Cu2As (P4/nmm): theory against experiment

Lattice constant a
- calculated, r²SCAN: 3.779 Å
- calculated, PBE: 3.824 Å
- calculated, PBEsol: 3.75 Å
- lab: 3.788 Å (diffraction)

Volume
- calculated, optB86b-vdW: 14.19 Å³/atom
- calculated, HSE06: 14.24 Å³/atom
- calculated, r²SCAN: 13.98 Å³/atom
- calculated, r²SCAN+rVV10: 13.8 Å³/atom
- calculated, PET-OMat-S (machine-learned potential): 14.32 Å³/atom
- calculated, LDA: 13.48 Å³/atom
- calculated, PBE: 14.47 Å³/atom
- calculated, mBEEF: 13.6 Å³/atom
- calculated, PET-OMAD-S (machine-learned potential): 13.74 Å³/atom
- calculated, MACE-MPA-0 (machine-learned potential): 14.47 Å³/atom
- calculated, PBEsol: 13.72 Å³/atom
- calculated, PET-MAD-S 1.6 (machine-learned potential): 13.92 Å³/atom
- lab: 14.21 Å³/atom (diffraction)

Lattice constant c
- calculated, PBE: 5.935 Å
- calculated, PBEsol: 5.855 Å
- calculated, r²SCAN: 5.873 Å
- lab: 5.942 Å (Cu2Sb type)